{"formula": "NiSi2", "sg": "Fm-3m", "case": "-2.25% [001] uniaxial strain", "xc": "DFT-PBEsol", "electronic DOS in a window of about ±0.2 eV centered on the Fermi energy [states/eV per atom]": 0.293, "average band velocity magnitude at EF [10⁵ m/s]": 6.505, "orientationally averaged unscreened plasma frequency [eV]": 5.468, "intraband plasma frequency ωp (E ∥ ab) [eV]": 5.559, "intraband plasma frequency ωp (E ∥ c) [eV]": 5.280, "bulk resistivity × MFP, directional mean [10⁻¹⁶ Ω m²]": 13.14, "measured": "unstrained NiSi2 (Fm-3m): plasma energy 4.6 eV (Drude fit to optical constants); unstrained NiSi2 (Fm-3m): plasma energy 4.6 eV"}
{"formula": "Ni2LaB2C", "sg": "I4/mmm", "xc": "WC", "electronic DOS in a window of about ±0.2 eV centered on the Fermi energy [states/eV per atom]": 0.377}
{"formula": "alpha-Zr", "sg": "P63/mmc", "xc": "DFT-PBEsol", "electronic DOS in a window of about ±0.2 eV centered on the Fermi energy [states/eV per atom]": 1.010, "average band velocity magnitude at EF [10⁵ m/s]": 3.394, "G_VRH [GPa]": 32.05, "modulus of elasticity (Hill average) [GPa]": 86.78, "single-crystal elastic constant C11 [GPa]": 145.6, "single-crystal elastic constant C12 [GPa]": 70.26, "measured": "shear modulus 35 GPa (hcp), Young's modulus 96.5 GPa (298 K), C11 143.5 GPa (α, single crystal), C12 73 GPa (hexagonal, single crystal, 298 K)"}
{"formula": "D022 Al3Ti", "sg": "I4/mmm", "xc": "DFT-PBE", "electronic DOS in a window of about ±0.2 eV centered on the Fermi energy [states/eV per atom]": 0.441, "average band velocity magnitude at EF [10⁵ m/s]": 4.597}
{"formula": "D022 Pd3Nb", "case": "shear strain of +2.4% between the [001] and [110] directions", "xc": "BLYP", "electronic DOS in a window of about ±0.2 eV centered on the Fermi energy [states/eV per atom]": 0.500, "average band velocity magnitude at EF [10⁵ m/s]": 4.546}
{"formula": "Re2Nb", "sg": "I4/mmm", "xc": "PBE+SOC", "electronic DOS in a window of about ±0.2 eV centered on the Fermi energy [states/eV per atom]": 0.772, "average band velocity magnitude at EF [10⁵ m/s]": 5.979}
{"formula": "Ta2B", "sg": "P-3m1", "case": "keeping the Ta2C lattice", "xc": "DFT-PBE", "electronic DOS in a window of about ±0.2 eV centered on the Fermi energy [states/eV per atom]": 0.663, "average band velocity magnitude at EF [10⁵ m/s]": 4.171}
{"formula": "CsCl-type RuTi", "xc": "DFT (LDA)", "electronic DOS in a window of about ±0.2 eV centered on the Fermi energy [states/eV per atom]": 0.259, "average band velocity magnitude at EF [10⁵ m/s]": 7.524}
{"formula": "ZrS", "sg": "P-6m2", "case": "keeping the TiS lattice", "xc": "DFT-PBEsol", "electronic DOS in a window of about ±0.2 eV centered on the Fermi energy [states/eV per atom]": 0.193, "average band velocity magnitude at EF [10⁵ m/s]": 2.759}
{"formula": "CaYGeH", "sg": "P-6m2", "xc": "DFT (r2SCAN)", "electronic DOS in a window of about ±0.2 eV centered on the Fermi energy [states/eV per atom]": 0.090}
{"formula": "Mo2LaB2", "sg": "I4/mmm", "xc": "DFT-PBE", "electronic DOS in a window of about ±0.2 eV centered on the Fermi energy [states/eV per atom]": 0.276}
{"formula": "ordered Ta0.5Nb0.5C", "sg": "P4/mmm", "xc": "DFT (r2SCAN)", "electronic DOS in a window of about ±0.2 eV centered on the Fermi energy [states/eV per atom]": 0.323, "average band velocity magnitude at EF [10⁵ m/s]": 8.969, "G_VRH [GPa]": 204.9, "modulus of elasticity (Hill average) [GPa]": 508.2, "single-crystal elastic constant C11 [GPa]": 582.0, "single-crystal elastic constant C12 [GPa]": 228.2}
{"formula": "Pt3Y", "sg": "Pm-3m", "case": "keeping the ScPt3 lattice", "xc": "DFT-PBEsol", "electronic DOS in a window of about ±0.2 eV centered on the Fermi energy [states/eV per atom]": 0.606, "average band velocity magnitude at EF [10⁵ m/s]": 4.470, "orientationally averaged unscreened plasma frequency [eV]": 5.330, "bulk resistivity × MFP, directional mean [10⁻¹⁶ Ω m²]": 9.744}
{"formula": "B2 AlRu", "sg": "Pm-3m", "case": "-3% biaxial (001) strain at constant perpendicular cell length", "xc": "DFT-PBEsol", "electronic DOS in a window of about ±0.2 eV centered on the Fermi energy [states/eV per atom]": 0.703, "average band velocity magnitude at EF [10⁵ m/s]": 6.100, "orientationally averaged unscreened plasma frequency [eV]": 8.296, "intraband plasma frequency ωp (E ∥ ab) [eV]": 8.291, "intraband plasma frequency ωp (E ∥ c) [eV]": 8.307, "bulk resistivity × MFP, directional mean [10⁻¹⁶ Ω m²]": 5.311}
{"formula": "9R Li", "sg": "R-3m", "xc": "revPBE", "electronic DOS in a window of about ±0.2 eV centered on the Fermi energy [states/eV per atom]": 0.497, "average band velocity magnitude at EF [10⁵ m/s]": 7.807}
{"formula": "NbO", "sg": "Pm-3m", "case": "under 1.5 GPa", "xc": "DFT-PBEsol", "electronic DOS in a window of about ±0.2 eV centered on the Fermi energy [states/eV per atom]": 0.367, "G_VRH [GPa]": 158.6, "modulus of elasticity (Hill average) [GPa]": 398.4, "single-crystal elastic constant C11 [GPa]": 591.5, "single-crystal elastic constant C12 [GPa]": 113.2, "single-crystal elastic constant C44 [GPa]": 119.7}
{"formula": "Ti2ZrNbN4", "sg": "P4/mmm", "case": "keeping the HfZrTi2N4 lattice", "xc": "DFT-PBE", "electronic DOS in a window of about ±0.2 eV centered on the Fermi energy [states/eV per atom]": 0.420}
{"formula": "Ni3Y2S2", "sg": "R-3m", "xc": "DFT-PBEsol", "remark": "doubtful", "electronic DOS in a window of about ±0.2 eV centered on the Fermi energy [states/eV per atom]": 0.346}
{"formula": "D022 VAl3", "sg": "I4/mmm", "xc": "DFT-PBE", "electronic DOS in a window of about ±0.2 eV centered on the Fermi energy [states/eV per atom]": 0.211, "average band velocity magnitude at EF [10⁵ m/s]": 2.121}
{"formula": "NaCl-type InTe", "case": "(111)-plane biaxial strain: -1%", "xc": "DFT-PBEsol", "electronic DOS in a window of about ±0.2 eV centered on the Fermi energy [states/eV per atom]": 0.445, "average band velocity magnitude at EF [10⁵ m/s]": 10.38, "orientationally averaged unscreened plasma frequency [eV]": 6.909, "intraband plasma frequency ωp (E ∥ ab) [eV]": 6.869, "intraband plasma frequency ωp (E ∥ c) [eV]": 6.989, "bulk resistivity × MFP, directional mean [10⁻¹⁶ Ω m²]": 11.60}
{"formula": "MoWCSi", "sg": "Pmm2", "xc": "DFT (r2SCAN)", "electronic DOS in a window of about ±0.2 eV centered on the Fermi energy [states/eV per atom]": 0.443, "average band velocity magnitude at EF [10⁵ m/s]": 3.929, "orientationally averaged unscreened plasma frequency [eV]": 4.181, "bulk resistivity × MFP, directional mean [10⁻¹⁶ Ω m²]": 13.36}
{"formula": "InTiAlP3", "sg": "P3m1", "xc": "DFT-PBEsol", "electronic DOS in a window of about ±0.2 eV centered on the Fermi energy [states/eV per atom]": 0.474, "spin polarization near the Fermi level [%]": 45.75, "largest atomic spin magnetic moment [Bohr magnetons]": 0.650}
{"formula": "Cu3Pt", "sg": "Pm-3m", "case": "-1.2% [001] uniaxial strain", "xc": "DFT (LDA)", "electronic DOS in a window of about ±0.2 eV centered on the Fermi energy [states/eV per atom]": 0.456, "average band velocity magnitude at EF [10⁵ m/s]": 5.059, "energy difference ΔE with respect to the unstrained lattice [meV/atom]": 0.822}
{"formula": "NiCaF3", "sg": "Pm-3m", "xc": "DFT-PBEsol", "electronic DOS in a window of about ±0.2 eV centered on the Fermi energy [states/eV per atom]": 0.384, "spin polarization near the Fermi level [%]": -80.07, "largest atomic spin magnetic moment [Bohr magnetons]": 1.112}